{"formula": "Hf1 N3 Si2", "sg": "I4/mmm", "xc": "DFT-PBE", "calculated bandgap [eV]": 0.00}
{"formula": "TiPd2Ag", "sg": "Fm-3m", "xc": "MS2", "calculated bandgap [eV]": 0.00}
{"formula": "cadmium bismuth telluride CdBi₄Te₇", "sg": "P3̄m1", "case": "constrained to the GeBi₄Te₇ lattice", "xc": "HSE06@PBE", "calculated bandgap [eV]": 0.59}
{"formula": "RuNiCuAl intermetallic", "sg": "P4mm", "case": "-2% uniaxial strain parallel to [001]", "xc": "DFT-PBE", "calculated bandgap [eV]": 0.00}
{"formula": "iridium platinum silicide IrPt₃Si₄", "sg": "Pm", "case": "-2% uniaxial strain parallel to [001]", "xc": "DFT-PBE", "calculated bandgap [eV]": 0.00}
{"formula": "thallium iodide TlI", "case": "two-dimensional crystal, +1.5% in-plane biaxial strain", "xc": "PBE0@PBE", "calculated bandgap [eV]": 4.22}
{"formula": "strontium calcium tungsten oxide Sr₂CaWO₆", "sg": "Fm3̄m", "case": "under an applied pressure of 4 GPa", "xc": "DFT-PBEsol", "calculated bandgap [eV]": 2.89, "observed": "Sr2CaWO6 (double perovskite, P21/c) at ambient pressure: band gap 3.51 eV (powder, optical gap quoted from earlier work)"}
{"formula": "InAlN2O8", "sg": "C2", "xc": "B3LYP", "calculated bandgap [eV]": 5.29}
{"formula": "Ge1 Si7", "sg": "Cm", "xc": "rSCAN", "calculated bandgap [eV]": 0.57}
{"formula": "beta-Sn3N4", "sg": "P63/m", "case": "+1.5% uniaxial strain along [0001]", "xc": "DFT-PBEsol", "calculated bandgap [eV]": 0.00, "observed": "unstrained Sn3N4 (γ, spinel, Fd-3m): band gap 1.6 eV (direct, approximate)"}
{"formula": "niobium antimonide NbSb₂", "sg": "C2/m", "case": "+0.8% (010) biaxial strain", "xc": "DFT-PBEsol", "calculated bandgap [eV]": 0.00}
{"formula": "Ga2 Se1 Te1", "sg": "P3m1", "case": "ordering with P3m1 symmetry, 17% of pairs unlike", "xc": "HSE06@PBE", "calculated bandgap [eV]": 0.68, "observed": "GaTe0.5Se0.5 (alloy, monoclinic, C2/m): band gap 1.8 eV (nanostructure, photoluminescence)"}
{"formula": "titanium vanadium niobium oxide TiV₂NbO₈", "sg": "Cmm2", "case": "sheared by +3% between the [001] and [100] axes", "xc": "r2SCAN+rVV10", "calculated bandgap [eV]": 0.00}
{"formula": "Se5 Ta1 Te3 W3", "sg": "Pm", "case": "+1.5% uniaxial strain parallel to [100]", "xc": "PBE+D3(BJ)", "calculated bandgap [eV]": 0.00}
{"formula": "indium aluminum oxide In₃AlO₆", "sg": "R3", "xc": "GW (G0W0@PBEsol)", "calculated bandgap [eV]": 3.20}
{"formula": "LaLi intermetallic", "sg": "Pm3̄m", "xc": "DFT (LDA)", "calculated bandgap [eV]": 0.00}
{"formula": "Ge-III", "xc": "DFT-PBE", "calculated bandgap [eV]": 0.27}
{"formula": "gallium aluminum nitride GaAlN₂", "sg": "P3m1", "case": "biaxially strained by +2.4% in the (0001) plane, cell otherwise fixed", "xc": "DFT-PBE", "calculated bandgap [eV]": 2.31}
{"formula": "ruthenium niobium oxide RuNbO₄", "sg": "I4̄m2", "xc": "DFT-PBEsol", "calculated bandgap [eV]": 0.00}
{"formula": "lead titanium oxide PbTiO₃", "sg": "Pm3̄m", "case": "constrained to the PbZrO₃ lattice", "xc": "GW (G0W0@PBE)", "calculated bandgap [eV]": 2.56}
{"formula": "Ge1 Ni4 Si3", "sg": "R3", "case": "-3% (0001) biaxial strain", "xc": "AM05", "calculated bandgap [eV]": 0.00}
{"formula": "tungsten phosphide WP", "sg": "F4̄3m", "xc": "PW91", "calculated bandgap [eV]": 0.00, "observed": "WP (Pnma): band gap 0 eV (a metal, no gap)"}
{"formula": "As1 O6 Sb1 Tl6", "sg": "Cm", "case": "under an applied pressure of 3 GPa", "xc": "HSE06@PBE", "calculated bandgap [eV]": 1.87}
{"formula": "H2 Na2 O1 S1", "sg": "Pm", "case": "+0.8% uniaxial strain parallel to [001]", "xc": "WC", "calculated bandgap [eV]": 2.97}